In experiments on BaDy2CuO5 (Pnma), the volume is 13.73 Å³/atom (diffraction).
Task: estimate the r²SCAN+U result for BaDy2CuO5 [Pnma].
Answer: mean atomic volume 13.6 Å³/atom

In experiments on Cs3Sb2Cl9 (P321), the volume is 33.68 Å³/atom (diffraction).
Task: estimate the PBEsol result for α-Cs3Sb2Cl9 [P321].
Answer: mean atomic volume 32.6 Å³/atom

As measured, CsTmCdTe3 (Cmcm) has a volume of 36.54 Å³/atom (293 K, diffraction).
Q: What does HSE06 give for CsTmCdTe3 (cesium thulium cadmium telluride) [Cmcm, no. 63]?
A: The mean atomic volume is 38.0 Å³/atom.

Experiment gives CuAl2O4 (Fd-3m) a volume of 9.40 Å³/atom (diffraction).
Task: estimate the r2SCAN result for copper aluminate spinel.
Answer: mean atomic volume 9.3 Å³/atom

As measured, Bi2Mo3O12 (P21/c) has a volume of 14.13 Å³/atom (296 K, diffraction).
Q: What does BEEF-vdW give for dibismuth trimolybdenum dodecaoxide [P2_1/c, no. 14] (remark: it relaxed far from the starting structure)?
A: The mean atomic volume is 15.5 Å³/atom.

Experiment gives InN (P63mc) a volume of 15.39 Å³/atom (diffraction).
Task: estimate the r2SCAN result for wurtzite indium(III) nitride [P6_3mc, no. 186].
Answer: mean atomic volume 15.7 Å³/atom

Task: estimate the r²SCAN+U, at 300 K with vibrations result for inverse spinel NFO [Imma, no. 74].
Answer: mean atomic volume 10.5 Å³/atom

Experimentally, AlO(OH) (Pnma) has a volume of 7.38 Å³/atom (diffraction).
Task: estimate the RPBE result for diaspore (aluminium oxyhydroxide).
Answer: mean atomic volume 7.8 Å³/atom

In experiments on CsLaP4O12 (P21), the volume is 16.23 Å³/atom (293 K, diffraction).
Q: What does revTPSS give for CsLaP4O12 [P21]?
A: The mean atomic volume is 16.8 Å³/atom.

Measurements on GaRh (Pm-3m) find a volume of 13.55 Å³/atom (diffraction).
Q: What does PBEsol give for B2 GaRh [Pm-3m, no. 221]?
A: The mean atomic volume is 13.4 Å³/atom.

Experiment gives MnTiO3 (R-3) a volume of 10.89 Å³/atom (diffraction).
Task: estimate the vdW-DF2 result for pyrophanite (MnTiO3) [R-3].
Answer: mean atomic volume 11.4 Å³/atom

Task: estimate the revPBE result for zinc cobaltite [Fd-3m, no. 227].
Answer: mean atomic volume 9.9 Å³/atom

In the lab, CsDyZnTe3 (Cmcm) shows a volume of 35.46 Å³/atom (153 K, diffraction).
Task: estimate the r2SCAN result for CsDyZnTe3 (cesium dysprosium zinc telluride) [Cmcm, no. 63].
Answer: mean atomic volume 36.8 Å³/atom

As measured, LaTe (Fm-3m) has a volume of 32.91 Å³/atom (diffraction).
Task: estimate the vdW-DF2 result for rock-salt lanthanum monotelluride [Fm-3m, no. 225].
Answer: mean atomic volume 37.4 Å³/atom

Measurements on Cr5Si3 (I4/mcm) find a volume of 12.18 Å³/atom (diffraction).
Task: estimate the r2SCAN result for D8m Cr5Si3.
Answer: mean atomic volume 12.2 Å³/atom

Q: What does PBE+D3 give for Heusler MnRh2Ge?
A: The mean atomic volume is 13.5 Å³/atom.

Experimentally, Mg10Si3O18H4 (Pnn2) has a volume of 8.94 Å³/atom (diffraction).
Q: What does LAK give for Mg10Si3O18H4 [Pnn2, no. 34]?
A: The mean atomic volume is 8.9 Å³/atom.

In experiments on AuCsI3 (I4/mmm), the volume is 41.49 Å³/atom (297 K, diffraction).
Task: estimate the BEEF-vdW result for tetragonal AuCsI3 perovskite [I4/mmm, no. 139].
Answer: mean atomic volume 46.7 Å³/atom

Measurements on FeCl2 (R-3m) find a volume of 21.91 Å³/atom (diffraction).
Task: estimate the r2SCAN result for lawrencite (iron(II) chloride) [R-3m, no. 166].
Answer: mean atomic volume 22.4 Å³/atom

Measurements on Cs3Cu2I5 (Pnma) find a volume of 42.61 Å³/atom (diffraction).
Q: What does B3LYP give for Cs3Cu2I5 (cesium copper iodide) [Pnma, no. 62]?
A: The mean atomic volume is 49.4 Å³/atom.

Experiment gives Rb4GeP4Se12 (Pca21) a volume of 30.18 Å³/atom (293 K, diffraction).
Task: estimate the optB88-vdW result for Rb4GeP4Se12 [Pca2_1, no. 29].
Answer: mean atomic volume 30.1 Å³/atom

In the lab, Re2P (Pnma) shows a volume of 13.62 Å³/atom (diffraction).
Task: estimate the r²SCAN, at 300 K with vibrations result for Re2P (rhenium phosphide) [Pnma, no. 62].
Answer: mean atomic volume 13.7 Å³/atom

Q: What does PBEsol give for HfAg intermetallic [P4/nmm, no. 129]?
A: The mean atomic volume is 18.8 Å³/atom.

When BaY2ZnO5 (Pnma) is measured, the volume is 13.81 Å³/atom (diffraction).
Task: estimate the PBE0 result for BaY2ZnO5 (barium yttrium zinc oxide) [Pnma, no. 62].
Answer: mean atomic volume 13.8 Å³/atom